Within r2SCAN+rVV10, tetragonal Ag₂Cu₂SeTe [P4mm] is found to have an atomic volume of 18.6 Å3/atom. rhombohedral ordered GaTe₀.₅Se₀.₅ [R3m] (-3.6% (0001) biaxial strain) was studied in GW (G0W0 from PBEsol), where its calculated energy band gap equals 1.40 eV. Experimentally, GaTe0.5Se0.5 (alloy, monoclinic, C2/m) has a band gap of 1.8 eV (nanostructure, photoluminescence). hexagonal LaAgZn [P6̄m2] was studied in DFT (r2SCAN) (remark: doubtful: it includes the strain energy of another functional's geometry), where its ΔEf equals -0.36 eV atom⁻¹. Within PET-OMAD-S+D3(BJ) (machine-learned potential), trigonal Ca₃Zn₆As₃BiP₂ [P31m] (+0.8% uniaxial strain parallel to [112̄0]) is found to have an atomic volume of 19.8 Å3/atom.